ZnO (No. 156)
functional: HSE06
volume: 11.8 Å3/atom
experiment: ZnO (P63mc): volume 11.80 Å³/atom (diffraction)

La3ThTi2V2O12 (P1)
functional: r²SCAN
volume: 12.4 Å3/atom

Th₃BiCe₈O₂₄ (No. 156)
functional: r²SCAN
volume: 13.8 Å3/atom

Pb18Ti5TeO36 (Cm)
functional: r2SCAN+rVV10
volume: 15.5 Å3/atom

Ge₂Si₁₃ (No. 11)
functional: HSE06
volume: 20.8 Å3/atom

Zr₂HfC₃ (No. 164)
functional: r²SCAN
volume: 12.9 Å3/atom

Zn₈Cu₁₆Ge₇TeS₃₂ (No. 81)
functional: r²SCAN
volume: 18.8 Å3/atom

Au₃CuLa₂ (No. 44)
functional: r²SCAN
volume: 23.5 Å3/atom

tetragonal Lu₂Ge₂O₇
functional: B3LYP
volume: 13.0 Å3/atom
experiment: volume 12.57 Å³/atom (diffraction)

AlMgAsTe (No. 29)
functional: HSE06
volume: 27.6 Å3/atom

Ti₅Sc₃BiO₁₆ (No. 12)
functional: r²SCAN
volume: 12.5 Å3/atom

Al₂GaFeMn₂ (No. 12)
functional: r²SCAN
volume: 13.6 Å3/atom

Th5Ag2Sb (I4/mcm)
functional: r2SCAN+rVV10
volume: 28.4 Å3/atom

SiBAsO₆ (No. 5)
functional: r²SCAN
volume: 12.3 Å3/atom

KScSe2 (C2/c)
functional: HSE06
volume: 32.4 Å3/atom

TiCu₁₆Y₇O₃₂ (No. 1)
functional: HSE06
volume: 10.7 Å3/atom